Simulation summary

Crystal  Symmetry  System  Functional  Mean atomic volume [Å^3/atom]  measured
monoclinic diniobium pentoxide  P2/m  uniaxial strain ∥ [010]: -1%  PBEsol  13.7  unstrained Nb2O5 (C2/c): volume 11.91 Å³/atom (diffraction)
monoclinic GeSiTiZr  Pm  (001) plane strained biaxially by -1.5%  PBEsol  16.3  -